{"formula": "Hg5S2Se3", "sg": "Cm", "xc": "r2SCAN", "remark": "doubtful", "ΔE_f [eV/atom]": -0.22}
{"formula": "Sc2RuIn intermetallic", "sg": "P4/mmm", "case": "(110) slab, 6.9 Å thick", "xc": "r2SCAN", "near-Fermi-level density of states (DOS, window half-width ≈ 0.2 eV) [states/eV per atom]": 0.838}
{"formula": "scandium indium gallium nitride ScIn2GaN4", "sg": "C2/m", "case": "(010) slab, 8.0 Å thick", "xc": "PBEsol", "vacuum work function [eV]": 4.34}
{"formula": "Mn2Ag2AsS6", "sg": "C2/m", "case": "(110) surface, 15.2 Å film", "xc": "HSE12", "remark": "not the ground state", "maximum local spin moment [μB]": 3.881}
{"formula": "Mg6Pt2Ag intermetallic", "sg": "P-3m1", "case": "(10-11) slab, 3.6 Å thick", "xc": "HSE06", "remark": "doubtful", "near-Fermi-level density of states (DOS, window half-width ≈ 0.2 eV) [states/eV per atom]": 0.273}
{"formula": "VAgAl2 intermetallic", "sg": "P4/mmm", "xc": "PBEsol", "near-Fermi-level density of states (DOS, window half-width ≈ 0.4 eV) [states/eV per atom]": 0.503}
{"formula": "tantalum niobium tungsten sulfide TaNbW2S8", "sg": "P-6m2", "case": "neutral V(Ta), 48-atom supercell", "xc": "r2SCAN+D3(BJ)", "near-Fermi-level density of states (DOS, window half-width ≈ 0.4 eV) [states/eV per atom]": 0.318}
{"formula": "Al (aluminum)", "case": "film with its surfaces parallel to the (10-11) planes, roughly 11 angstroms thick", "xc": "HSE06", "vacuum work function [eV]": 4.12}
{"formula": "ordered Sc0.5Al0.5N", "sg": "R3m", "xc": "r2SCAN", "lattice parameter a [Å]": 3.253, "lattice parameter c [Å]": 32.48}
{"formula": "Fe3Co2 intermetallic", "sg": "P4/mmm", "xc": "PBEsol", "net magnetic moment μ [μ_B/atom]": 2.26}
{"formula": "SrYSe2F", "sg": "P4/nmm", "case": "(100) surface, 8.1 Å film", "xc": "mBEEF", "IP [eV]": 5.05}
{"formula": "zincblende beryllium selenide", "case": "Ge(Se), 1 out of 27", "xc": "r2SCAN", "total spin magnetic moment of the cell [μB]": 2, "maximum local spin moment [μB]": 0.452}
{"formula": "titanium niobium germanide Ti3NbGe8", "sg": "C222", "case": "neutral V(Ge) (next to 5 Ge, 1 Nb and 4 Ti), 24-atom cell, chemical potentials of the pure elements", "xc": "r2SCAN", "E_form [eV]": 1.45}
{"formula": "SrPdIn4 intermetallic", "sg": "P2_1/m", "case": "(100) slab, 8.8 Å thick", "xc": "PET-OMAD-S (machine-learned potential)", "surface energy σ [J m-2]": 0.76}
{"formula": "Mg4AuSn intermetallic", "sg": "R-3m", "case": "Mn(Mg) (10-fold site), 1 out of 16", "xc": "r2SCAN", "substitution energy E_sub [eV]": 0.64}
{"formula": "Rb3OI", "sg": "P6_3/mmc", "case": "neutral V(I), 30-atom supercell", "xc": "LAK", "remark": "doubtful: the run may have ended in a false, metastable or unconverged electronic or spin state", "total spin magnetic moment of the cell [μB]": 0.000, "maximum local spin moment [μB]": 0.000}
{"formula": "cobalt platinum selenide CoPtSe4", "case": "neutral V(Co) in a sheet, 36-atom supercell", "xc": "r2SCAN", "vacuum work function [eV]": 5.61}
{"formula": "La2Pt2SbP", "sg": "P3m1", "case": "(11-20) slab, 8.8 Å thick", "xc": "optB88-vdW", "remark": "doubtful: it includes the strain energy of another functional's geometry", "surface energy σ [J m-2]": 1.08}
{"formula": "scandium gallium aluminum nitride ScGa5Al2N8", "sg": "Cm", "case": "Sn(Ga) (site 5 of 5), 1 out of 10", "xc": "LDA", "computed width of the largest electronic gap close to E_F [eV]": 2.084, "computed E_LUMO − E_HOMO [eV]": 0.000}
{"formula": "TaMoNiAl intermetallic", "sg": "F-43m", "case": "(110) slab, 8.7 Å thick", "xc": "HISS", "near-Fermi-level density of states (DOS, window half-width ≈ 0.2 eV) [states/eV per atom]": 0.324}
{"formula": "Ba2TiSe4", "sg": "I4/mmm", "case": "(100) surface, 7.4 Å film", "xc": "PBEsol", "surface energy σ [J m-2]": 0.49}
{"formula": "HfTaSi", "sg": "P4/nmm", "case": "(100) surface, 11.3 Å film", "xc": "PBEsol", "near-Fermi-level density of states (DOS, window half-width ≈ 0.2 eV) [states/eV per atom]": 0.720}
{"formula": "lutetium molybdenum oxide Lu2MoO6", "sg": "I-42m", "xc": "r2SCAN", "remark": "doubtful", "hole eff. mass (directional harmonic avg.) [m_0]": 2.097}
{"formula": "TaNb3C2N2", "sg": "P-6m2", "case": "neutral V(Ta), 32-atom supercell", "xc": "mBEEF", "near-Fermi-level density of states (DOS, window half-width ≈ 0.4 eV) [states/eV per atom]": 0.324}
{"formula": "KH3Cu2Se2O10", "sg": "C2/m", "case": "neutral V(H) (2-fold site), 36-atom cell, chemical potentials of the pure elements", "xc": "HSE06", "remark": "doubtful: it includes the strain energy of another functional's geometry", "E_form [eV]": 3.74}
{"formula": "GeBi4Te7", "sg": "P-3m1", "xc": "HSE06", "computed width of the largest electronic gap close to E_F [eV]": 0.904, "computed E_LUMO − E_HOMO [eV]": 0.904, "measured": "band gap 0.22 eV (0 K, intrinsic conductivity against temperature)"}
{"formula": "La2Pd2Au3 intermetallic", "sg": "C2/m", "case": "neutral Pd(Au) (12-fold site), 28-atom cell, chemical potentials of the pure elements", "xc": "r2SCAN", "E_form [eV]": 0.10}
{"formula": "TiP-type zirconium monophosphide", "case": "Sb(P) (site 1 of 2), 1 out of 16", "xc": "MACE-MPA-0 (machine-learned potential)", "substitution energy E_sub [eV]": 2.40}
{"formula": "MgZnSn intermetallic", "sg": "Cmc2_1", "case": "Co(Zn), 1 out of 8", "xc": "HSE06", "substitution energy E_sub [eV]": 0.67}
{"formula": "titanium cobalt germanide TiCoGe", "sg": "P31m", "case": "Ru(Ge) (next to 3 Co and 6 Ti), 1 out of 9", "xc": "PBEsol", "remark": "doubtful: it relaxed to a cell whose proportions differ from the given one's by over 8%", "substitution energy E_sub [eV]": 2.14}
{"formula": "CaCu2As2", "sg": "P-3m1", "case": "(11-20) surface, 4.0 Å film", "xc": "HSE06", "remark": "doubtful: it includes the strain energy of another functional's geometry", "surface energy σ [J m-2]": 0.61}
{"formula": "RuCo4Al5 intermetallic", "sg": "P4/mmm", "case": "(101) slab, 11.2 Å thick", "xc": "PET-OMat-S (machine-learned potential)", "surface energy σ [J m-2]": 2.60}